Simulation summary

| crystal | symmetry | case | theory | result | observed |
|---|---|---|---|---|---|
| In₂Sn | C2/m, #12 | - | r2SCAN | E_form 0.08 eV per atom | - |
| InGeSb | R3̄m, #166 | - | HSE03 | calculated band gap 0.00 eV | - |
| Ba₂MgH₆ | P3̄m1, #164 | in the unit cell of Sr₂MgH₆ | HSE06 | calculated minimum direct band gap 3.854 eV | - |
| anticotunnite lithia | - | -0.8% uniaxial deformation along [100] | PBEsol | calculated band gap 5.66 eV | unstrained Li2O (Fm-3m): band gap 8.0 eV |